Simulation summary

- HfS6SnZr (space group P3m1, #156): HSE06@PBE calculated minimum direct band gap 2.546 eV
- KNaO3Ti (space group C2/c, #15), +3% uniaxial strain along [010]: GGA-PBE (remark: doubtful) hole conductivity effective mass (directional harmonic mean) 2.666 mₑ
- AgAlCuPt (space group F-43m, #216): SevenNet-0 (machine-learned potential) cell volume per atom 15.0 Å3/atom
- CsH3Mo (space group Pm-3m, #221): GGA-PBEsol net magnetization 0.60 Bohr magnetons per atom
- AuInO (space group Cmme, #67), at 9 GPa: PET-OMat-S (machine-learned potential) cell volume per atom 17.8 Å3/atom
- CaO6SbTa (space group F-43m, #216): MACE-MPA-0+D3(BJ) (machine-learned potential) (remark: without LO-TO splitting) ω_max(Γ) 925 cm⁻¹
- BiCs2F6Tl (space group Fm-3m, #225): GGA-PBEsol (remark: doubtful) lowest Γ-point phonon frequency excluding acoustic modes (imaginary reported as negative) -60.75 cm⁻¹
- rock-salt ZrN (space group Fm-3m), +2% biaxial strain in the (001) plane: GGA-PBE ρ 6.973 g/cm^3, average nearest-neighbor distance 2.280 angstrom, shortest bond length from Zr to its first coordination sphere 2.280 angstrom, d_max from Zr to its first coordination shell 2.344 angstrom, εzz (z normal to the (001) plane) -0.774 % [experiment: unstrained ZrN (rocksalt, Fm-3m): density 7.3 g/cm³ (X-ray density)]
- Mo3ReS5Se3 (space group Pm, #6): PBE+D3(BJ) N(E) within ~0.4 eV of EF 0.253 states/eV per atom
- stannous sulfate (space group Pnma, #62), at 9 GPa: rVV10 cell volume per atom 12.0 Å3/atom [experiment: SnSO4 (Pnma) at ambient pressure: volume 13.87 Å³/atom (diffraction)]
- Ge4SSe4Sn (space group C2/m, #12): PET-OMAD-S (machine-learned potential) lowest Γ-point phonon frequency excluding acoustic modes (imaginary reported as negative) -76.81 cm⁻¹
- Hf2O6Ti (space group C222, #21): r²SCAN (remark: without LO-TO splitting) ω_max(Γ) 966 cm⁻¹
- GdAu3Al7 (space group R-3c): GGA-PBE formation energy from the elements -0.53 eV atom⁻¹
- Fe2Ni (space group C2/m, #12), +1% biaxial strain in the (001) plane: MACE-MPA-0 (machine-learned potential) cell volume per atom 11.6 Å3/atom
- H2NaO2Rb (space group Pm, #6), -3% uniaxial strain along [001]: GGA-PBEsol lowest Γ-point phonon frequency excluding acoustic modes (imaginary reported as negative) -217.7 cm⁻¹, average high-frequency dielectric constant 2.361
- C3Ge2Si4Zr (space group P3m1, #156): rev-vdW-DF2 ρ 4.455 g/cm^3, average nearest-neighbor distance 2.107 angstrom, cell parameter a 3.071 angstrom, cell parameter along the c axis 17.57 angstrom, mean first-shell distance ⟨R⟩ for the Zr site 2.210 angstrom
- FeO6RuSr2 (space group P4/mmm, #123), +0.75% uniaxial strain along [110]: MACE-MPA-0 (machine-learned potential) strain-induced change in total energy 0.390 meV per atom, uniaxial stress σ (positive in tension) 1.307 GPa
- BiGeSbTe4 (space group P2, #3), -1.2% biaxial strain in the (001) plane: SevenNet-l3i5 (machine-learned potential) cell volume per atom 33.6 Å3/atom
- Au2CuSn3 (space group C2/m), +1.5% biaxial strain in the (001) plane: GGA-PBE d_max from Au to its first coordination shell 2.969 angstrom, εzz (z normal to the (001) plane) -1.498 %
- Heusler TaRu2Al (space group Fm-3m): GGA-PBE polycrystalline P-wave velocity 6.024 km s⁻¹, aggregate shear-wave velocity VS 3.394 km s⁻¹, θD^el 458.0 K
- STeW (space group P-6m2, #187): HSEsol (remark: doubtful: the step to a band edge, which was taken from another method's bands, may not hold here) calculated band-gap energy 0.27 eV
- Mo2Se8SnTi (space group C2/m, #12), -3% uniaxial strain along [001], other dimensions held: GGA-PBEsol average nearest-neighbor distance 2.537 angstrom, shortest bond length from Sn to its first coordination sphere 2.718 angstrom, d_max from Sn to its first coordination shell 2.724 angstrom
- alpha-lead dioxide (space group Pbcn, #60), +2% biaxial strain in the (100) plane, other dimensions held: LDA (remark: doubtful: it relaxed to a cell whose proportions differ from the given one's by over 8%) lowest Γ-point phonon frequency excluding acoustic modes (imaginary reported as negative) 57.69 cm⁻¹
- GeSi2Sn (space group P3m1, #156), at 1 GPa: LDA+SOC cell volume per atom 23.1 Å3/atom